* LiInAsCl (R3m): GGA-PBEsol mean atomic volume 25.9 Å³/atom
* orthorhombic zinc tin nitride (Pna2_1): r²SCAN mean atomic volume 13.5 Å³/atom
* Ba2FeTaO6 (barium iron tantalate) (P4/mmm), treated as non-magnetic: GGA-PBE mean atomic volume 13.2 Å³/atom
* SiBr4 (silicon tetrabromide) (P2_1/c), under an applied pressure of 1 GPa: r2SCAN+D3(BJ) mean atomic volume 30.3 Å³/atom; vs observed: SiBr4 (P21/c) at ambient pressure: volume = 33.91 Å³/atom (147 K, diffraction)
* Sn2GeSi (Pm), -3% uniaxial strain along [001]: DFT-LDA mean atomic volume 26.8 Å³/atom
* B2 TiRu, under an applied pressure of 1.5 GPa: MACE-MPA-0 (machine-learned potential) mean atomic volume 14.5 Å³/atom; vs observed: TiRu (Pm-3m) at ambient pressure: volume = 14.42 Å³/atom (diffraction)
* In2GaAlS6 (P-6m2): GGA-PBEsol mean atomic volume 20.6 Å³/atom
* HfGe (Fm-3m): SevenNet-0 (machine-learned potential) mean atomic volume 20.0 Å³/atom
* Ni4N (P-43m), -1% biaxial strain in the (001) plane: PET-MAD-S 1.6 (machine-learned potential) mean atomic volume 10.4 Å³/atom
* CrFe3P2 (Pm): GGA-PBE mean atomic volume 11.1 Å³/atom
* ordered Ba0.5Sr0.5ZrO3 (P4/mmm), ε_biax = +2% in the (001) plane: PET-OMAD-S (machine-learned potential) mean atomic volume 14.8 Å³/atom
* MnCoTi2O6 (R3): GGA-PBEsol mean atomic volume 10.0 Å³/atom